Computed values

- InGaAlSb3 (P3m1, No. 156): PBE enthalpy of formation -0.14 eV/atom
- 51R-silicon carbide, uniaxial strain ∥ [0001]: -0.75%: PBEsol calculated band gap 1.86 eV [experiment: unstrained SiC (2H, P63mc): band gap 3.33 eV]
- CdHgZn3Te5 (Cm, No. 8): GLLB-SC directionally averaged hole effective mass (harmonic mean) 0.172 mₑ
- CaH4MgO4, nanosheet: optB88-vdW electron affinity χ 1.02 eV
- Mn3CuAs2 (P4mm, No. 99), uniaxial strain ∥ [110]: +3.6%: PBEsol total magnetic moment per atom 1.10 μB per atom
- beta-Si3N4 (P63/m), +0.5% biaxial strain in the (10-10) plane: GFN1-xTB (tight binding) mean atomic volume 11.4 Å³/atom [experiment: unstrained Si3N4 (P63/m): volume 10.39 Å³/atom (150 K, diffraction)]
- Mo3InSe3 (P63/m), -1% biaxial strain in the (0001) plane: PBEsol calculated band gap 0.00 eV [experiment: unstrained Mo3InSe3 (P63/m): band gap 0 eV (a metal, no gap)]
- K2FeCoSe4 (C2, No. 5), biaxially strained by +1.2% in the (001) plane: PBE longest Se–X distance (X = first-shell neighbor) 2.335 Å, strain along the (001) plane normal -0.413 %
- MgSnN2 (P3m1): PBE mean atomic volume 14.4 Å³/atom
- rhombohedral Sb (R-3m), +2.25% biaxial strain in the (11-20) plane, other dimensions held: PBEsol half-trace of the in-plane stress tensor (compression negative) 2.103 GPa
- Mg2LaTe3F (P-6m2, No. 187): PBEsol incompressibility 60 GPa
- ZrGa2-type TiAl2, biaxially strained by -1.5% in the (001) plane: LDA mean density of states in a window of roughly ±0.2 eV centred on E_F 0.407 states/eV per atom, energy relative to the unstrained structure 5.559 meV/atom, half-trace of the in-plane stress tensor (compression negative) -3.782 GPa
- Ni2GeSi (Pmn2_1, No. 31): PET-OMat-S (machine-learned potential) mean atomic volume 12.9 Å³/atom
- bct tin (I4/mmm, No. 139): PBEsol D_calc 7.537 g cm⁻³, average nearest-neighbour interatomic distance 3.255 Å, mean distance between the tin site and the 8 closest atoms 3.255 Å [experiment: Sn (β (white), I41/amd): density 7.31 g/cm³ (293 K)]
- LiGaSSe (P3m1, No. 156), fixed InGaSSe cell: r²SCAN+rVV10 mean density of states in a window of roughly ±0.2 eV centred on E_F 0.252 states/eV per atom
- Ti3NbO8 (P2/m, No. 10): PBE (remark: doubtful) mean density of states in a window of roughly ±0.4 eV centred on E_F 0.335 states/eV per atom
- Ba2LaCu3O7 (Pmmm), +3% biaxial strain in the (001) plane, other dimensions held: r2SCAN average nearest-neighbour interatomic distance 2.153 Å, shortest Ba–neighbor distance in the first coordination shell 2.854 Å, longest Ba–X distance (X = first-shell neighbor) 2.988 Å
- Sr2MnReO6 (Fm-3m, No. 225): vdW-DF-C09 (remark: doubtful) total magnetic moment per atom 0.16 μB per atom [experiment: Sr2MnReO6 (double perovskite, P21/c): saturation moment per atom 0.28 μB (4.2 K, at 5 T)]
- NiCuAl5 (Cm): SevenNet-l3i5 (machine-learned potential) (remark: without LO-TO splitting) top zone-centre optical mode 370 cm^-1
- PbCd3Se2Te2 (Pm, No. 6), biaxially strained by -2.4% in the (010) plane: PBE mean atomic volume 34.4 Å³/atom
- α-bismuth ferrite, uniaxial strain ∥ [0001]: +1%: LDA (remark: not the ground state) total magnetic moment per atom 0.82 μB per atom [experiment: BiFeO3 (perovskite): saturation moment per atom 0.01 μB (in a saturating field, 5 K, weak ferromagnetism of canted antiferromagnet, epitaxial film, SQUID magnetometry)]
- Na5Cl4Br (R-3m, No. 166): LDA electron band mass 0.36 mₑ
- WMoS2Se2 (P-6m2, No. 187), under uniaxial strain of +2% in the [1-100] direction, other dimensions fixed: GFN1-xTB (tight binding) energy relative to the unstrained structure 3.574 meV/atom, σ (uniaxial, tension positive) 3.082 GPa
- WMo3Te8 (Pmm2, No. 25), uniaxial strain ∥ [100]: +1%: LDA calculated E_g (direct) 0.833 eV
- AlGaB2N4 (Amm2, No. 38), uniaxial strain ∥ [001]: -2%: PBEsol longest Al–X distance (X = first-shell neighbor) 1.843 Å, average Poisson strain 0.621 %
- tetragonal barium tetrafluorostannate: PBE+D3(BJ) calculated band gap 3.56 eV
- Ti4CrC5 (R-3m, No. 166): LAK total magnetic moment per atom 0.17 μB per atom
- In8GeSiO16 (P-1): PW91 calculated E_g (direct) 1.237 eV
- Al3PAs2 (P3m1, No. 156), under +1.5% shear between [11-20] and [0001]: GLLB-SC (remark: doubtful) electron band mass 0.34 mₑ
- Ba3HfTi2O9 (Pmm2, No. 25): vdW-DF calculated band gap 2.16 eV
- InF3 (R-3c), at 8 GPa: r2SCAN relative change in volume ΔV/V_0 -14.54 %
- Hf2VPtSi4 (Pm, No. 6), uniaxial strain ∥ [100]: -1%: PET-MAD-S 1.6 (machine-learned potential) energy relative to the unstrained structure 1.216 meV/atom, σ (uniaxial, tension positive) -2.271 GPa